Compound, Symmetry, System, measured, Method, Remark, Result
MnAlSi, #129, -, -, SevenNet-0 (machine-learned potential), -, single-crystal elastic constant C44 8.33 GPa; ω_max(Γ) of the simulation cell 362.2 1/cm; isotropic Poisson ratio (VRH) 0.419
SrLaGe4, P6/mmm, 1 + 1 superlattice, -, DFT-LDA, -, formation energy from the elements -0.59 eV atom⁻¹
NiCoSi, Pnma, -, -, PET-OMat-S (machine-learned potential), -, cell volume per atom 10.8 Å³/atom
InSn, #156, (4+4) SL, "InSn (phase not stated): band gap = 0 eV (a metal, no gap)", DFT (PBE), -, calculated band gap 0.00 eV
TaNbW4, Cmme, 2 + 2 superlattice, -, MACE-MPA-0 (machine-learned potential), -, cell volume per atom 16.7 Å³/atom
B1 HfC, -, -, "density = 12.67 g/cm³ (fcc), a = 4.64 Å", DFT (PBE), -, calculated density 12.61 g/cc; ⟨d_NN⟩ 2.323 Å; unit cell dimension a 4.647 Å; mean bond length at the C site for 6-fold coordination 2.323 Å
TiCoPtCu, #47, -, -, DFT (PBE), doubtful: it includes the strain energy of another functional's geometry, formation energy from the elements -0.44 eV atom⁻¹
4H-ZnSe, -, -, ZnSe (F-43m): volume = 22.76 Å³/atom (diffraction), PBE+D3(BJ), -, cell volume per atom 22.6 Å³/atom
TiHfCN, #123, -, -, SCAN, -, calculated band gap 0.00 eV
WVSeSTe₂, #156, (1+1) SL, -, PBE+D3(BJ), -, "near-Fermi-level density of states (DOS, window half-width ≈ 0.4 eV) 0.333 states/eV per atom; spin polarisation of the electronic states near the Fermi level -24.93 %; maximum site-projected spin moment 0.747 μ_B"
AgPt, #59, (2+2) SL, -, EAM (force field), doubtful: it relaxed to a cell whose proportions differ from the given one's by over 8%, cell volume per atom 15.6 Å³/atom
GaS, -, "two-dimensional crystal, bilayer, one layer rotated by 180°, S directly above Ga", -, LDA+SOC, -, ionisation energy 6.14 eV
Sb2Se2Te, -, "sheet, two layers, turned 180°, Se over Se", -, DFT-LDA, doubtful, ionisation energy 4.74 eV
SnS₂, -, two-dimensional crystal, -, r2SCAN+D3(BJ), doubtful: it includes the strain energy of another functional's geometry, formation energy from the elements -0.54 eV atom⁻¹
LaCeBr₆, #174, -, -, MACE-MPA-0 (machine-learned potential), -, G_Hill 14.04 GPa; aggregate Young's modulus Y (VRH) 35.14 GPa; single-crystal elastic constant C11 33.31 GPa; single-crystal elastic constant C12 9.48 GPa; single-crystal elastic constant C13 24.05 GPa; single-crystal elastic constant C33 52.85 GPa
IrNiPtCu₃, #156, (1+1) SL, -, SevenNet-0 (machine-learned potential), -, G_Hill 51.93 GPa; aggregate Young's modulus Y (VRH) 142.3 GPa; single-crystal elastic constant C11 285.8 GPa; single-crystal elastic constant C12 190.4 GPa; single-crystal elastic constant C13 118.5 GPa; single-crystal elastic constant C33 241.9 GPa